According to PET-OMat-S+D3(BJ) (machine-learned potential), wurtzite indium phosphide has a volume per atom of 25.6 Å³ per atom. When InP (F-43m) is measured, the volume is 25.41 Å³/atom (diffraction).
At the DFT (r2SCAN) level, the (100) facet of RbCaCl3 (rubidium calcium chloride) (I4/mcm, no. 140) (d_slab = 3.7 Å) shows an E_surf of 0.31 J m-2.
At the rigid-ion Morse (force field) level, Ti2MgCaO6 (Pmn21, no. 31) shows a Debye temperature from elastic constants of 760.0 K.
According to PBEsol+DMFT, Ni3AgCo2Sn2 (Pm) has a largest screened d-shell local moment in the paramagnetic phase of 0.632 μB, a largest instantaneous d-shell magnetic moment of 1.511 μB and a QP mass enhancement of 1.896.